rhombohedral Mn$_2$InCr$_3$Se$_8$ in R$\bar{3}$m, #166 by HSE06, on the structure from r2SCAN => electronic permittivity 8.50
orthorhombic yttrium monoaluminate by r2SCAN => electronic permittivity 3.84, lowest optical vibration at Γ 130 cm⁻¹, highest vibration at Γ, with the longitudinal shift 762 cm⁻¹; vs experimental value: electronic permittivity 3.677 (orthorhombic distorted perovskite (Pbnm), single crystal, along a, 300 K, spectroscopic ellipsometry)
monoclinic Ba$_2$Ti$_6$O$_{11}$N$_2$ in Cm, #8 by r2SCANh => electronic permittivity 5.37, lowest optical vibration at Γ 76 cm⁻¹, highest vibration at Γ, with the longitudinal shift 904 cm⁻¹
monoclinic potassium hexafluoroyttrate by r2SCAN0 => electronic permittivity 1.87, lowest optical vibration at Γ 37 cm⁻¹, highest vibration at Γ, with the longitudinal shift 480 cm⁻¹
Mg2TaN3 in Cmc21 by r2SCAN => electronic permittivity 4.89, lowest optical vibration at Γ 136 cm⁻¹, highest vibration at Γ, with the longitudinal shift 873 cm⁻¹, mean frequency of the polar vibrations 446 cm⁻¹, ions' part of the static permittivity 4.37
monoclinic HgTeI in C2/m, #12 by r2SCAN => electronic permittivity 8.61
rhombohedral Sc$_3$GaO$_6$ in R$\bar{3}$, #148 by r2SCANh => electronic permittivity 3.97, lowest optical vibration at Γ 151 cm⁻¹, highest vibration at Γ, with the longitudinal shift 739 cm⁻¹
triclinic GaS$_2$ in P$\bar{1}$, #2 by r2SCAN => electronic permittivity 5.29
BiAl(BO3)2 in R-3 by PBE0 => electronic permittivity 3.77, lowest optical vibration at Γ 118 cm⁻¹, highest vibration at Γ, with the longitudinal shift 1408 cm⁻¹
orthorhombic CuMnVO$_4$ in Cmcm, #63 by HSE06, on the structure from r2SCAN+U => electronic permittivity 5.05
tetragonal Ba$_4$Hf$_3$TiO$_{12}$ in P4/mmm, #123 by HSE06 => electronic permittivity 4.39, lowest optical vibration at Γ -329 cm⁻¹, highest vibration at Γ, with the longitudinal shift 744 cm⁻¹
trigonal Sc$_4$In$_2$O$_9$ in P$\bar{3}$c1, #165 by r2SCAN => electronic permittivity 4.33, lowest optical vibration at Γ 88 cm⁻¹, highest vibration at Γ, with the longitudinal shift 692 cm⁻¹, mean frequency of the polar vibrations 315 cm⁻¹
tetragonal Ba$_3$GeO$_5$ in I4/mcm, #140 by r2SCAN0 => electronic permittivity 3.39, lowest optical vibration at Γ -10 cm⁻¹, highest vibration at Γ, with the longitudinal shift 810 cm⁻¹
tetragonal lithium calcium germanate in I$\bar{4}$2m, #121 by r2SCAN => electronic permittivity 3.13, lowest optical vibration at Γ 184 cm⁻¹, highest vibration at Γ, with the longitudinal shift 811 cm⁻¹, mean frequency of the polar vibrations 254 cm⁻¹
triclinic Hf$_2$ON$_2$ in P1, #1 by HSE06 => electronic permittivity 6.00, lowest optical vibration at Γ 97 cm⁻¹, highest vibration at Γ, with the longitudinal shift 808 cm⁻¹
NiAlTeO6 in Pc by HSE06, on the structure from r2SCAN+U => electronic permittivity 5.06